| Crystal | Symmetry | Case | measured | Theory | Result |
|---|---|---|---|---|---|
| MnPtO4 | P-1 | - | - | rVV10 | length of lattice vector a 3.040 Å; b lattice parameter 5.234 Å; unit-cell parameter c 5.254 Å; volumetric mass density 7.614 g/cm3; mean nearest-neighbor separation 1.959 Å |
| intermetallic Hf4IrAu | P4/mmm | +2% uniaxial deformation along [001] | - | r2SCAN | length of lattice vector a 3.220 Å; unit-cell parameter c 11.36 Å; volumetric mass density 15.56 g/cm3; mean nearest-neighbor separation 2.905 Å; smallest first-neighbour distance of gold 2.973 Å; maximum distance from Au to its first-shell neighbors 3.220 Å |
| ordered CoNiGe0.5Si0.5 | P4mm | - | - | PBEsol | length of lattice vector a 3.387 Å; unit-cell parameter c 5.923 Å; volumetric mass density 8.212 g/cm3; mean nearest-neighbor separation 2.255 Å |
| W2TiMoTe8 | P-6m2 | - | - | r²SCAN+rVV10 | length of lattice vector a 3.586 Å; unit-cell parameter c 28.24 Å; volumetric mass density 8.090 g/cm3; mean nearest-neighbor separation 2.735 Å; smallest first-neighbour distance of tellurium 2.729 Å; maximum distance from Te to its first-shell neighbors 2.749 Å |
| intermetallic Ru2Rh | P6_3/mmc | - | - | r2SCAN | length of lattice vector a 2.705 Å; unit-cell parameter c 12.86 Å; volumetric mass density 12.44 g/cm3; mean nearest-neighbor separation 2.621 Å |
| 2H-AuAlO2 | - | - | - | HSE06 | length of lattice vector a 2.908 Å; unit-cell parameter c 12.14 Å; volumetric mass density 9.560 g/cm3; mean nearest-neighbor separation 1.967 Å |
| wurtzite ZnS | P6_3mc | P = 4 GPa | ZnS (wurtzite 2H, P63mc) at ambient pressure: density = 4.09 g/cm³ (X-ray density); ZnS (wurtzite, P63mc) at ambient pressure: a = 3.811, c = 6.234 Å (from (10-10) surface unit mesh, LEED intensity analysis) | r2SCAN | length of lattice vector a 3.745 Å; unit-cell parameter c 6.157 Å; volumetric mass density 4.327 g/cm3; mean nearest-neighbor separation 2.298 Å; smallest first-neighbour distance of sulfur 2.298 Å; maximum distance from S to its first-shell neighbors 2.299 Å |
| ordered Cd0.5Zn0.5S0.875Se0.125 | P3m1 | - | - | r2SCAN | length of lattice vector a 3.984 Å; unit-cell parameter c 26.48 Å; volumetric mass density 4.629 g/cm3; mean nearest-neighbor separation 2.403 Å |
| ordered NbGa0.5Al1.5 | R-3m | - | - | r2SCAN | length of lattice vector a 5.127 Å; unit-cell parameter c 12.33 Å; volumetric mass density 5.971 g/cm3; mean nearest-neighbor separation 2.681 Å; smallest first-neighbour distance of aluminum 2.532 Å; maximum distance from Al to its first-shell neighbors 2.564 Å |
| intermetallic NbIr | P2_1/m | - | NbIr (L1_0, P4/mmm): density = 15.2 g/cm³ | PBEsol | length of lattice vector a 2.822 Å; b lattice parameter 4.570 Å; unit-cell parameter c 4.898 Å; volumetric mass density 15.05 g/cm3; mean nearest-neighbor separation 2.637 Å; lattice parameter β (conventional cell) 94.93 deg |
| intermetallic NiCu2 | I4/mmm | -1.6% uniaxial deformation along [110] | - | r2SCAN | length of lattice vector a 2.486 Å; unit-cell parameter c 10.69 Å; volumetric mass density 9.341 g/cm3; mean nearest-neighbor separation 2.473 Å; smallest first-neighbour distance of copper 2.473 Å; maximum distance from Cu to its first-shell neighbors 2.549 Å |
| ordered Mg0.25Cd0.5Zn0.25Se | Pm | P = 1 GPa | - | r2SCAN | length of lattice vector a 6.875 Å; b lattice parameter 4.185 Å; unit-cell parameter c 7.275 Å; volumetric mass density 5.001 g/cm3; mean nearest-neighbor separation 2.524 Å; smallest first-neighbour distance of magnesium 2.551 Å |
| ScZnAlO4 (scandium zinc aluminum oxide) | R3m | - | - | r2SCAN | length of lattice vector a 3.217 Å; unit-cell parameter c 25.27 Å; volumetric mass density 4.429 g/cm3; mean nearest-neighbor separation 1.926 Å |
| CdIn2SiN4 | I-42m | P = 5 GPa | - | HSE06 | length of lattice vector a 4.864 Å; unit-cell parameter c 8.879 Å; volumetric mass density 6.738 g/cm3; mean nearest-neighbor separation 1.903 Å; smallest first-neighbour distance of nitrogen 1.744 Å; maximum distance from N to its first-shell neighbors 1.744 Å |
| L21 HfNi2Ga | - | - | a = 6.045 Å (diffraction) | PBEsol | length of lattice vector a 5.994 Å; volumetric mass density 11.28 g/cm3; mean nearest-neighbor separation 2.595 Å |
| AgTlTe (silver thallium telluride) | Pnma | - | a = 8.754, b = 4.854, c = 7.75 Å (diffraction, on the paper's own axes) | r2SCAN | length of lattice vector a 8.782 Å; b lattice parameter 4.913 Å; unit-cell parameter c 7.928 Å; volumetric mass density 8.541 g/cm3; mean nearest-neighbor separation 2.999 Å; shortest Ag nearest-neighbor distance 2.815 Å |
| LaSeF | P6_3/mmc | - | a = 4.217, c = 8.188 Å | r2SCAN | length of lattice vector a 4.223 Å; unit-cell parameter c 8.247 Å; volumetric mass density 6.177 g/cm3; mean nearest-neighbor separation 2.690 Å |
| VCo3Se4 (vanadium cobalt selenide) | P-43m | - | - | r2SCAN | length of lattice vector a 5.297 Å; volumetric mass density 6.074 g/cm3; mean nearest-neighbor separation 2.318 Å |
| BeZnTe2 (beryllium zinc telluride) | Pmn2_1 | -2.4% uniaxial deformation along [001] | - | r2SCAN | length of lattice vector a 4.188 Å; b lattice parameter 8.403 Å; unit-cell parameter c 5.741 Å; volumetric mass density 5.417 g/cm3; mean nearest-neighbor separation 2.485 Å; smallest first-neighbour distance of beryllium 2.440 Å |
| ordered Mg0.5Zn0.5SnP1.5Sb0.5 | P1 | - | - | r2SCAN | length of lattice vector a 5.898 Å; b lattice parameter 5.953 Å; unit-cell parameter c 7.180 Å; volumetric mass density 4.353 g/cm3; mean nearest-neighbor separation 2.481 Å |
| NaTlSe2 (sodium thallium selenide) | P-6m2 | - | - | PBEsol | length of lattice vector a 4.670 Å; unit-cell parameter c 5.917 Å; volumetric mass density 5.725 g/cm3; mean nearest-neighbor separation 2.791 Å |
| CdAl4As4S | R3m | - | - | r2SCAN | length of lattice vector a 4.029 Å; unit-cell parameter c 49.66 Å; volumetric mass density 3.940 g/cm3; mean nearest-neighbor separation 2.433 Å |
| ordered Sn0.25Ge0.75Se0.25Te0.75 | Pm | -1.5% (001) biaxial strain | - | r²SCAN+rVV10 | length of lattice vector a 4.663 Å; b lattice parameter 4.049 Å; unit-cell parameter c 11.70 Å; volumetric mass density 6.003 g/cm3; mean nearest-neighbor separation 2.694 Å; smallest first-neighbour distance of germanium 2.518 Å |
| Al2NP | P3m1 | P = 1.5 GPa | - | r2SCAN | length of lattice vector a 3.458 Å; unit-cell parameter c 17.12 Å; volumetric mass density 2.780 g/cm3; mean nearest-neighbor separation 2.027 Å; smallest first-neighbour distance of phosphorus 2.233 Å; maximum distance from P to its first-shell neighbors 2.356 Å |